{"compound": "Te(0001) surface", "space_group": "P3₁21, no. 152", "system": "4.0 Å thick film", "method": "PW91+SOC", "work function φ [eV]": 4.21, "experiment": "Te (P3121): work function = 4.95 eV"}
{"compound": "L10 AgAu(101) surface", "space_group": "P4/mmm, no. 123", "system": "7.2 Å thick film", "method": "PBEsol", "work function φ [eV]": 4.93}
{"compound": "AlSb", "system": "(110)-oriented film, thickness ~8 Å, P replacing the outermost Sb atoms", "method": "HSE06", "work function φ [eV]": 5.22}
{"compound": "As₂Si₄V₃(001) surface", "space_group": "C222, no. 21", "system": "12.9 Å thick film", "method": "PBEsol", "work function φ [eV]": 4.36}
{"compound": "Nb₃S₂Te₆W", "system": "atomically thin sheet", "method": "PBEsol", "work function φ [eV]": 5.04}
{"compound": "Ag₈CsY(010) surface", "space_group": "C2/m, no. 12", "system": "9.4 Å thick film", "method": "LDA", "work function φ [eV]": 3.61}
{"compound": "Mo₃W₄(110) surface", "space_group": "I4/mmm, no. 139", "system": "6.7 Å thick film", "method": "PBEsol", "work function φ [eV]": 4.86}
{"compound": "Cu3Au-type TiZn₃(111) surface", "system": "4.5 Å thick film", "method": "optB86b-vdW", "work function φ [eV]": 4.54}
{"compound": "GeSb₂Te₄", "space_group": "R3m, no. 160", "system": "atomically thin sheet, 2 layers thick", "method": "rev-vdW-DF2", "remark": "doubtful", "work function φ [eV]": 4.41}
{"compound": "Bi₂Ca(001) surface", "space_group": "Cmcm, no. 63", "system": "9.0 Å thick film", "method": "revPBE+D3(BJ)", "work function φ [eV]": 3.39}
{"compound": "ordered TiGe₀.₅Si₁.₅(100) surface", "space_group": "C2, no. 5", "system": "8.4 Å thick film", "method": "WC", "work function φ [eV]": 4.09}
{"compound": "δ-HfN(001) surface", "system": "13.5 Å thick film", "method": "rVV10", "work function φ [eV]": 2.72, "experiment": "HfN (Fm-3m): work function = 3.7 eV"}
{"compound": "CNVW(112̄0) surface", "space_group": "R3m, no. 160", "system": "4.6 Å thick film", "method": "r2SCAN", "work function φ [eV]": 4.58}
{"compound": "WC-type NNb(112̄0) surface", "space_group": "P6̄m2, no. 187", "system": "8.9 Å thick film", "method": "LDA", "work function φ [eV]": 3.93, "experiment": "NNb (phase not stated): work function = 3.92 eV"}
{"compound": "L10 FeNi(110) surface", "system": "8.9 Å thick film", "method": "PBE", "work function φ [eV]": 4.57}
{"compound": "FeMnNi(110) surface", "space_group": "Pmmm, no. 47", "system": "6.0 Å thick film", "method": "r2SCAN", "remark": "doubtful", "work function φ [eV]": 4.79}
{"compound": "GaTe", "system": "neutral Te-on-Ga antisite in a sheet, 36-atom cell", "method": "PBEsol", "remark": "doubtful", "work function φ [eV]": 4.83}
{"compound": "Al₂Ru₄TaTi(112̄0) surface", "space_group": "R3̄m, no. 166", "system": "4.3 Å thick film", "method": "PBEsol", "work function φ [eV]": 4.74}
{"compound": "MoSi₆W₂(001) surface", "space_group": "C222, no. 21", "system": "19.8 Å thick film", "method": "PBEsol", "work function φ [eV]": 4.28}
{"compound": "fluorite-type CoSi₂(111) surface", "system": "15.3 Å thick film", "method": "PBE", "work function φ [eV]": 5.08, "experiment": "CoSi2 (Fm-3m): work function = 4.55 eV (polycrystal)"}
{"compound": "CGe₃Si₃Sn(010) surface", "space_group": "Cm, no. 8", "system": "7.7 Å thick film", "method": "PBEsol", "work function φ [eV]": 4.66}
{"compound": "In₃NiPd(112̄0) surface", "space_group": "P3m1, no. 156", "system": "6.7 Å thick film", "method": "revPBE", "work function φ [eV]": 3.99}
{"compound": "graphite (C)", "space_group": "P63/mmc", "system": "sheet, 1 layer", "method": "vdW-DF-cx", "work function φ [eV]": 4.34, "experiment": "C (graphene, P63/mmc): work function = 4.6 eV (monolayer)"}
{"compound": "NiAl3", "space_group": "C2/m", "system": "(010) surface, 4.2 Å film", "method": "WC", "work function φ [eV]": 4.22}
{"compound": "NbSi₂", "system": "(0001)-oriented film, thickness ~9 Å, Ta replacing the outermost Nb atoms", "method": "r2SCAN", "work function φ [eV]": 4.14}
{"compound": "AgCu₂Ni(100) surface", "space_group": "I4̄m2, no. 119", "system": "7.4 Å thick film", "method": "LDA", "work function φ [eV]": 4.96}
{"compound": "CrB-type SiSr(001) surface", "space_group": "Cmcm, no. 63", "system": "6.1 Å thick film", "method": "PBE", "work function φ [eV]": 3.00}
{"compound": "AsBiNi₂(112̄0) surface", "space_group": "P6̄m2, no. 187", "system": "5.7 Å thick film", "method": "PBE+rVV10L", "work function φ [eV]": 4.51}
{"compound": "C₂CrTa(112̄0) surface", "space_group": "P6̄m2, no. 187", "system": "3.6 Å thick film", "method": "PBE", "remark": "doubtful", "work function φ [eV]": 4.06}
{"compound": "TaNbN2", "space_group": "P-6m2", "system": "(11-20) surface, 4.4 Å film", "method": "PBEsol", "work function φ [eV]": 3.66}
{"compound": "MgZnSe2", "space_group": "P4/mmm", "system": "(110) surface, 8.2 Å film", "method": "r2SCAN", "remark": "doubtful: the k-mesh, or the interpolation on it, may be too coarse", "work function φ [eV]": 5.21}
{"compound": "PW(100) surface", "space_group": "I4₁md, no. 109", "system": "8.0 Å thick film", "method": "r2SCAN", "work function φ [eV]": 4.96}